Calculated properties

indium monoselenide, atomically thin sheet; HSE03; ionization energy 5.81 eV
magnesium silicon arsenide, film with its surfaces parallel to the (11-20) planes, roughly 10 angstroms thick, using the ordered phase's crystallographic axes, outermost arsenic atoms replaced by bismuth; LDA; ionization energy 4.64 eV
GaAlN2 (P3m1), (11-20) surface, 7.9 Å film; PBE; ionization energy 5.70 eV
β-Sn3N4 (P63/m), (0001) surface, 6.9 Å film; PBEsol; ionization energy 5.83 eV; vs measured: Sn3N4 (Fd-3m): ionisation energy = 5.9 eV (film)
MgHgO2 (11-20) (P3m1), film thickness 6.7 Å; PBEsol; ionization energy 6.26 eV
Sn2S3Se, point defect v_Se^{0} in a sheet, 36-site supercell; revPBE; ionization energy 5.73 eV
MgHgZnTe3 (11-20) (P3m1), film thickness 6.7 Å; PBE+D3; ionization energy 5.19 eV
SnBiSbTe4, atomically thin sheet; PBE; ionization energy 5.09 eV
α-bismuth selenide, atomically thin sheet, 1 monolayer; HSE06@PBE; ionization energy 6.28 eV
GaAl2As2P (P3m1), (11-20) surface, 7.9 Å film; PBEsol; ionization energy 5.36 eV
calcium molybdate, film with its surfaces parallel to the (001) planes, ~8 Å thick; PBEsol; ionization energy 7.44 eV
InGaNAs (R3m), (11-20) surface, 7.2 Å film; PBEsol; ionization energy 4.56 eV
Mg4ZnO5 (100) (C2/m), film thickness 17.2 Å; WC; ionization energy 4.08 eV
HZO (010) (Pc), film thickness 5.0 Å; PBE+rVV10L; ionization energy 7.23 eV
h-gallium telluride, atomically thin sheet, 2-layer; PBE+D3; ionization energy 4.82 eV; vs measured: GaTe (C2/m): ionisation energy = 4.95 eV
Mg2ZnO3 (P-3m1), (11-20) surface, 7.5 Å film; r2SCAN; ionization energy 4.79 eV
magnesium oxide (110), film thickness 4.5 Å; PBEsol; ionization energy 4.47 eV; vs measured: MgO (Fm-3m): ionisation energy = 9.1 eV (UPS)
4H-silicon carbide (10-10) (P63mc), 8.0 Å thick hydrogen-passivated film; rev-vdW-DF2; ionization energy 5.24 eV
NaLiSiH6 (F-43m), (110) surface, 10.0 Å film; HSE06@PBE; ionization energy 5.48 eV
SiGe5C6 (10-10) (P31m), film thickness 4.8 Å; rVV10; ionization energy 4.86 eV
Pb6S5Se (10-10) (P-3m1), film thickness 7.4 Å; HSE06@PBE; ionization energy 5.55 eV
hexagonal lanthanum oxide (0001), film thickness 12.1 Å; HSE06@PBE; ionization energy 6.59 eV
Cd3Zn2Se4Te (010) (Cm), film thickness 8.6 Å; PBE+D3; ionization energy 5.58 eV
ilmenite cadmium metastannate (0001) (R-3), film thickness 20.0 Å; PBEsol; ionization energy 6.42 eV